Calculated properties

We ran r2SCAN meta-GGA on Nb15VMn15Si (R3m) and found that its energy of formation is 0.01 eV/atom.
We ran r2SCAN meta-GGA on an Y2CdGa3Ge(111) slab (Cmcm, No. 63) and found that its surface energy is 0.93 J/m2.
We ran r2SCAN meta-GGA on a Hg2Mn2O7(111) slab (Fd-3m, No. 227) and found that its surface energy is 0.54 J/m2.
When W2SeS3 (P63/mmc, No. 194) is calculated with HSE06 hybrid DFT, the computed band gap is 1.50 eV.
When Na5Mo7Si4N18 (P3m1, No. 156) is calculated with r2SCAN meta-GGA, the energy of formation is -0.75 eV/atom.
We ran r²SCAN+rVV10 on Pb2CdS3 (P3m1, No. 156) and found that its binding energy of a hydrogen-like donor is 0.8 meV, its orbital radius of a hydrogen-like donor is 129.4 Å and its static permittivity that screens a point charge is 74.2.
We ran r²SCAN, against HSE06's band edges on a Ga atom occupying a Ge lattice site in Sr3Y2Ge3O12 garnet and found that its defect's acceptor level, above the valence-band top is 1.60 eV and its defect's deepest level, from the nearer band edge is 1.60 eV.
We ran r2SCAN meta-GGA on Ca3CdO4 (Cmmm, No. 65) and found that its density is 4.55 g/cm³, its energy above competing phases is 1 meV/atom and its cohesive energy is 5.07 eV/atom.
We ran r2SCAN meta-GGA on TiPt5Si (I4/mmm, No. 139) and found that its net moment is 0.00 μB/atom.
We ran LAK on Mg12Be12Al3Si22P47 (P1, No. 1) and found that its volume is 19.1 Å³/atom.
We ran r2SCAN meta-GGA on BaYPd4Ge2Si2 (P4/mmm, No. 123) and found that its net moment is 0.00 μB/atom.
We ran RPBE against the same mixture relaxed again on CaCoSc2SbI4 (R3m, No. 160) (compare: mixture) and found that its energy in RPBE above the mixture of its competing phases is -7 meV per atom.
We ran derived from the study of a defect (r²SCAN, against HSE06's band edges), and from the study of self-trapping (r²SCAN, with the carrier's self-interaction removed) on ZrTa2O7 (C2/c, No. 15) and found that its cost of replacing a hole by a proton is -1.97 eV.
We ran r2SCAN meta-GGA on ScTiN (Cmmm) and found that its energy of formation is -1.36 eV/atom.
We ran r²SCAN+rVV10 on a NaCl-type BaTe(100) slab and found that its surface energy is 0.38 J/m2.
In experiments on GeTe (R3m), the formation enthalpy is -7.8 kcal/mol (298 K). We ran r2SCAN meta-GGA on GeTe (R-3m, No. 166) and found that its energy of formation is -0.07 eV/atom.
We ran RPBE on a Cu19As2(0001) slab (P-3, No. 147) and found that its adsorption energy of H by RPBE is -0.13 eV, its adsorption energy of CH3 by RPBE is 1.25 eV and its adsorption energy of H less that of CH3 by RPBE is -1.38 eV.
In the lab, Zr3N4 (I-43d) shows a volume of 10.94 Å³/atom (diffraction). We ran DFT (PBEsol) on Zr3N4 (R-3m, No. 166) and found that its volume is 12.0 Å³/atom.
When Be2B2O5 (Fdd2, No. 43) is calculated with r2SCAN meta-GGA, the net moment is 0.00 μB/atom.
We ran r2SCAN meta-GGA on BaSi4O9 (C2/m, No. 12) and found that its shear modulus is 34 GPa and its Young's modulus is 81 GPa.
We ran r2SCAN meta-GGA on a Ba2PtAu2(001) slab (Amm2, No. 38) and found that its surface energy is 0.33 J/m2.
Measurements on Sc2O3 (Ia-3) find a band gap of 5.7 eV. When Sc2O3 (R-3c, No. 167) is calculated with PBE0, the computed band gap is 6.80 eV.
When a Zr5N6(0001) slab (P-3m1, No. 164) is calculated with r2SCAN meta-GGA, the work function is 5.31 eV.
We ran DFT (PBEsol) on Sr8Pd (Fm-3m, No. 225) and found that its shear modulus is 9 GPa and its Young's modulus is 22 GPa.
We ran r²SCAN+rVV10 on a Ba3Pd(PF6)8(010) slab (Amm2, No. 38) and found that its surface energy is 0.21 J/m2.
When La8Ni3CoO16 (Pmma, No. 51) is calculated with r²SCAN+U, the bulk modulus is 135 GPa.
When Hf2RuTe2 (I4/mmm, No. 139) is calculated with r²SCAN+rVV10, the volume is 22.8 Å³/atom.
We ran r2SCAN meta-GGA on Al3NbO4(PO4)2 (C2) and found that its density is 2.80 g/cm³, its energy above competing phases is 50 meV/atom and its cohesive energy is 6.11 eV/atom.
When CsNb5O13 (P21/m, No. 11) is calculated with r2SCAN meta-GGA, the volume is 15.9 Å³/atom.
We ran the study of a defect (r²SCAN+rVV10, against HSE06's band edges) on interstitial H in GaAl4Sb5 (Cmc21) and found that its defect's formation energy in mid-gap, under the growth that favours it is 1.59 eV.
When BeV2F12 (P21) is calculated with r²SCAN+U+rVV10, the barrier to sliding is 1.02 meV/Å² and the barrier to sliding, at the harder gap if there are two is 1.02 meV/Å².
We ran the study of a defect (r²SCAN+rVV10, against HSE06's band edges) on interstitial H in MgZnTe2 (I-42d, No. 122) and found that its defect's formation energy in mid-gap, under the growth that favours it is 1.80 eV.